{"formula": "tetragonal intermetallic Zr5Ni3", "sg": "P4/mmm", "xc": "PET-OMat-S (machine-learned potential)", "c44 [GPa]": 36.42, "VRH Poisson's ratio": 0.368, "speed of sound (longitudinal, polycrystalline) [km s⁻¹]": 4.646, "shear sound speed (polycrystalline) [km s⁻¹]": 2.125, "θD from elastic constants [K]": 271.8}
{"formula": "trigonal CdO6TeTi", "sg": "P312", "case": "using the MgTiTeO6 cell parameters", "xc": "r²SCAN", "lowest optical phonon frequency at Γ (imaginary shown as negative) [1/cm]": 75.91, "mean electronic dielectric constant ε∞": 4.517, "n_avg (long-wavelength limit, mean over directions)": 2.125, "linear birefringence (e-ray index minus o-ray index)": -0.277}
{"formula": "B19 AuTi martensite", "case": "(001)-plane biaxial strain: +1%", "xc": "PET-OMat-S (machine-learned potential)", "average volume per atom [Å^3/atom]": 17.3, "expt.": "unstrained AuTi (Pm-3m): volume = 17.23 Å³/atom (diffraction)"}
{"formula": "rhombohedral Cd3Hg2S4Se", "sg": "R3m", "case": "(0001)-plane biaxial strain: +3%", "xc": "LDA", "average volume per atom [Å^3/atom]": 26.0}
{"formula": "cubic intermetallic Ta2MnRu", "sg": "Fm-3m", "xc": "PET-OMat-S (machine-learned potential)", "lowest optical phonon frequency at Γ (imaginary shown as negative) [1/cm]": 151.5}
{"formula": "trigonal scandium iron sulfide (Sc5FeS6)", "sg": "P-31m", "xc": "rev-vdW-DF2", "remark": "not the ground state", "total magnetic moment per atom [μB per atom]": 0.17}
{"formula": "cubic scandium indium nitride (Sc3InN4)", "sg": "Pm-3m", "case": "-3% [111] uniaxial strain", "xc": "mTASK", "calculated energy band gap [eV]": 1.25}
{"formula": "monoclinic intermetallic AuSn", "sg": "P2/m", "xc": "PBEsol", "average volume per atom [Å^3/atom]": 21.1, "expt.": "AuSn (P63/mmc): volume = 22.35 Å³/atom (diffraction)"}